Simulation summary

MgFe2O4 [P2/m], Ru substituting for Fe, 1 in 8; revPBE0 (remark: doubtful); calculated largest gap near EF 2.751 eV; calculated E_LUMO − E_HOMO 2.751 eV
chalcopyrite CuGaS2 [I-42d, tetragonal]; HISS; calculated largest gap near EF 2.878 eV; calculated E_LUMO − E_HOMO 2.878 eV; vs expt.: band gap 2.5 eV (chalcopyrite, 298 K, direct)
TiS3 [P21/m], Zn substituting for Ti, 1 in 8; r2SCAN+D3(BJ); calculated largest gap near EF 0.349 eV; calculated E_LUMO − E_HOMO 0.000 eV; vs expt.: undoped TiS3 (P21/m): band gap 1.07 eV (optical absorption)
LaY5N6 [C2/m]; PBE0-1/3; calculated largest gap near EF 2.283 eV; calculated E_LUMO − E_HOMO 2.283 eV